compound; symmetry; method; remark; elastic stiffness coefficient c33 [GPa]; elastic stiffness coefficient c44 [GPa]; elastic stiffness coefficient c66 [GPa]; lab value
aluminum nitride (AlN); -; PBE; -; 352; 112; 123; C33 389 GPa, C44 120 GPa (wurtzite, 300 K), C66 135 GPa (wurtzite, 300 K, obtained as (C11-C12)/2)
cubic yttrium gallium garnet (Y3Ga5O12); Ia-3d, cubic; revPBE+D3; -; 260; 85.7; 85.7; C44 95.52 GPa (garnet, single crystal)
antifluorite magnesium silicide; -; HSE06; -; 126; 48.9; 48.9; C44 46.4 GPa (300 K)
Ti2CS; P63/mmc; r2SCAN+D4; -; 385; 169; 127; -
chromium germanium carbide MAX phase; -; rVV10; -; 315; 91.9; 71.8; -
MgO; Fm-3m; revTPSS; -; 296; 146; 146; C44 148 GPa (periclase, single crystal, 298 K)
α-tungsten disilicide; -; rVV10; -; 516; 194; 199; C33 552.3 GPa, C44 211.6 GPa, C66 217.5 GPa
diamond-cubic Ge; Fd-3m; HSEsol; -; 135; 71.1; 71.1; C44 67 GPa (cubic, single crystal, 298 K, adiabatic)
rhombohedral Na3Li(SO4)2·6H2O; R3c, rhombohedral; rVV10; -; 60.4; 14.8; 17.6; -
orthorhombic Re2P; Pnma, orthorhombic; HSE06+D3; -; 616; 269; 220; -
half-Heusler HfCoSb; -; PBE0; -; 313; 84.7; 84.7; -
B1 titanium monocarbide; -; vdW-DF-cx; -; 555; 171; 171; C44 178 GPa (halite, single crystal)
rock-salt TiN; Fm-3m; r2SCAN0; perhaps far from converged in the k-mesh; 677; 190; 190; C44 163 GPa (cubic)
orthorhombic lithium metagermanate (Li2GeO3); Cmc21, orthorhombic; HSE06+D3; -; 146; 58.8; 39.3; -
mullite-type BiMn2O5; -; LAK; -; 273; 80.0; 69.4; -
gallium(III) phosphide (GaP); -; HSE06+D3; -; 149; 75.7; 75.7; C44 71.6 GPa (cubic, single crystal, 298 K)